How well do first-principles methods describe UCoGa (P-62m)?

Lattice constant c: calculated: GGA-PBEsol 3.952 Å | expt.: 3.933 Å (Fe2P type, 298 K); 3.937 Å (Fe2P type, 298 K)
Density: calculated: r²SCAN 12.2 g/cm³; GGA-PBEsol 12.9 g/cm³; GGA-PBE 12.24 g/cm³ | expt.: 11.96 g/cm³ (300 K)
Band gap: calculated: r²SCAN 0.00 eV; LDA 0.00 eV; optB88-vdW+SOC 0.00 eV; GGA-PBE 0.00 eV; PBEsol+SOC 0.00 eV; TM 0.00 eV; GGA-PBEsol 0.00 eV | expt.: 0 eV (ZrNiAl type, a metal, no gap)
Lattice constant a: calculated: GGA-PBEsol 6.432 Å | expt.: 6.693 Å (295 K); 6.692 Å (Fe2P type, 298 K)
Net moment: calculated: PBEsol+SOC 0.286 μB/atom; r²SCAN 0.533 μB/atom; GGA-PBEsol 0.324 μB/atom; TM 0.447 μB/atom; GGA-PBE 0.42 μB/atom; LDA 0.254 μB/atom; optB88-vdW+SOC 0.311 μB/atom | expt.: 0.1867 μB (saturation moment per atom, 1.8 K, spontaneous magnetisation along c); 0.2167 μB (saturation moment per atom, spontaneous magnetization)